DFT results

We ran HSEsol on SnC [P63mc, No. 186] and found that its calculated bandgap energy is 1.54 eV.
Experimentally, LaAlO3 (R-3c) has a band gap of 5.6 eV (single crystal, optical measurement). When cubic LaAlO3 [Pm-3m, No. 221] is calculated with DFT (LDA), the calculated bandgap energy is 3.22 eV.
We ran WC on TaVN2 [P-6m2, No. 187] and found that its calculated bandgap energy is 0.00 eV.
In experiments on AlN (P63mc), the band gap is 6.1 eV. When AlN [P-6m2, No. 187] is calculated with GW (G₀W₀@PBE), the calculated bandgap energy is 1.10 eV.
When MgZnAsBr [R3m, No. 160] is calculated with DFT (PBEsol), the calculated bandgap energy is 0.00 eV.
We ran LAK on Lu2Zr3Al3 [Amm2, No. 38] and found that its calculated bandgap energy is 0.00 eV.
We ran B3LYP on RbPbI2Br [Pmmm] (started as P21/m) and found that its calculated bandgap energy is 3.27 eV.
Measurements on In6Se7 (P21/m) at ambient pressure find a band gap of 0.77 eV (20 K, microtransmittance). When In6Se7 [P21/m, No. 11] (external pressure of 3 GPa) is calculated with hybrid DFT (HSE06), the calculated bandgap energy is 0.24 eV.
We ran HSE06@PBE on Mo2SSe2Te [P3m1] (+1.5% biaxial strain in the (0001) plane, other dimensions held) and found that its calculated bandgap energy is 0.81 eV.
We ran GW (G₀W₀@PBE) on cubic perovskite KZnF3 (remark: doubtful: the step to a band edge, which was taken from another method's bands, may not hold here) and found that its calculated bandgap energy is 7.04 eV.
When Mg2TiHfO6 [R3, No. 146] is calculated with GW (G₀W₀@PBEsol), the calculated bandgap energy is 6.11 eV.
We ran DFT (LDA) on In2CS [P3m1] and found that its calculated bandgap energy is 0.00 eV.